Simulation summary

[rev-vdW-DF2] Sc2Ge2Te5 (P-3m1), +2.4% biaxial strain in the (0001) plane: volume = 29.4 Å^3/atom
[MACE-MPA-0 (machine-learned potential)] Mg1 Nb1 O6 Ta1 (P-421m, No. 113), under uniaxial strain of -0.8% in the [001] direction: volume = 11.8 Å^3/atom
[PET-OMat-S+D3(BJ) (machine-learned potential)] Ga1 In1 Se1 Te1 (R3m, No. 160), (0001) plane strained biaxially by +2.4%, remaining dimensions unchanged: strain energy = 9.147 meV atom⁻¹, mean biaxial stress (tension positive) = 1.940 GPa
[HSE06@PBE] WSSe, sheet (remark: doubtful): E_vac − E_CBM = 3.73 eV
[DFT-r2SCAN] Al2 Ga1 N4 Sc1 (Cm, No. 8): volume = 11.7 Å^3/atom
[DFT-PBE] Al5 Co2 Pt1 Ru2 (P4mm, No. 99), under uniaxial strain of +1.2% in the [001] direction: volume = 13.1 Å^3/atom
[DFT-PBE] Cd1 Mg3 S6 Zn2 (P3m1, No. 156): volume = 22.6 Å^3/atom
[DFT-r2SCAN] Nb3 P1 (I-42m, No. 121), P = 5 GPa (remark: doubtful: the average over energy may be far from the value at the Fermi level itself, and can even change the other way): mean density of states in a window of roughly ±0.4 eV centred on E_F = 0.771 states/eV per atom
[SevenNet-0 (machine-learned potential)] In1 N8 Sc1 Y6 (C2/m, No. 12), under uniaxial strain of +3% in the [100] direction: volume = 14.4 Å^3/atom
[PET-MAD-S 1.6 (machine-learned potential)] B2 YCu: volume = 20.8 Å^3/atom
[r2SCAN+D3(BJ)] 2H-WS2, under uniaxial strain of -0.75% in the [11-20] direction (remark: without LO-TO splitting): ω_max(Γ) = 446 1/cm; vs lab value: unstrained WS2 (P63/mmc): highest zone-centre phonon = 438.3 cm⁻¹ (powder, 300 K, infrared reflectance)
[DFT-PBE] Ge1 Ir1 Pd1 (P-62m, No. 189): mean density of states in a window of roughly ±0.2 eV centred on E_F = 0.647 states/eV per atom
[DFT-PBE] Mn1 S3 Sn1 (R3, No. 146): mean density of states in a window of roughly ±0.2 eV centred on E_F = 0.284 states/eV per atom, degree of spin polarisation around E_F = -72.39 %, highest spin moment of any atom = 3.933 Bohr magnetons
[PET-MAD-S 1.6 (machine-learned potential)] Mg3 Se1 Te2 (Imm2, No. 44): lowest Γ-point phonon frequency excluding acoustic modes (imaginary reported as negative) = 52.30 1/cm
[GW (G0W0 from PBE)] Ge1 Os1 (P213, No. 198), (111) plane strained biaxially by +1.6%, remaining dimensions unchanged (remark: doubtful: the step to a band edge, which was taken from another method's bands, may not hold here): computed energy band gap = 0.62 eV
[DFT-r2SCAN] LaAgO2 (R-3m), on the lattice of LuAgO2: mean NN distance = 2.037 Å, average La-site bond length (6 nearest neighbors) = 2.287 Å